Q: What does r²SCAN+U+rVV10 give for a (001) slab of triclinic Cu1 O4 Se1 (P1̄)?
A: The surface energy is 0.20 J/m2.

Task: estimate the r²SCANh result for hexagonal Eu1 O16 Sn12 Sr3 (P6̄) (remark: the magnetic order is undecided).
Answer: largest atomic moment 6.84 μB, magnetisation 0.14 T and lead of parallel spins over the best other order -1 meV per magnetic atom

Task: estimate the r²SCAN+U result for rhombohedral C6 K2 Ni2 O15 (R3̄c).
Answer: density 2.81 g/cm³ and energy above competing phases 80 meV/atom

Task: estimate the DFT (r2SCAN) result for orthorhombic Na4 O7 V2 (P2₁2₁2₁).
Answer: volume 14.4 Å³/atom

Task: estimate the r²SCAN+U ΔSCF, scaled to measurement result for NaLa2Al3Hf2O12 (I41/acd).
Answer: estimated energy of Ce³⁺'s lowest 4f-5d absorption 2.98 eV

Task: estimate the DFT (r2SCAN) result for hexagonal Cs5 O8 Te1 V2 Y1 (P6₃/mmc).
Answer: volume 29.3 Å³/atom

Q: What does r²SCAN+rVV10 give for a (101̄) slab of monoclinic Be4 Cd1 Te5 (P2₁)?
A: The surface energy is 0.48 J/m2.

Q: What does DFT (r2SCAN) give for rhombohedral Ba8 O87 P16 Ta16 Te1 (R3)?
A: The formation energy is -2.92 eV/atom.

Q: What does hybrid DFT (HSE06) give for tetragonal As5 Ga1 In4 (I4̄)?
A: The theoretical band gap is 0.58 eV.
In the lab, In0.8Ga0.2As (alloy, zinc blende, F-43m) shows a band gap of 0.52 eV (film, 300 K, photoluminescence).

Q: What does r²SCAN+rVV10 give for rhombohedral O22 P6 Pt1 Sb2 (R3̄)?
A: The Young's modulus is 117 GPa.

Task: estimate the DFT (r2SCAN) result for cubic Ge4 Na4 Ni1 O6 (F4̄3m).
Answer: shear modulus 13 GPa and Young's modulus 37 GPa

Task: estimate the DFT (r2SCAN) result for monoclinic Mg2 S3 Zn1 (Cc).
Answer: density 2.69 g/cm³, energy above competing phases 31 meV/atom and cohesive energy 3.71 eV/atom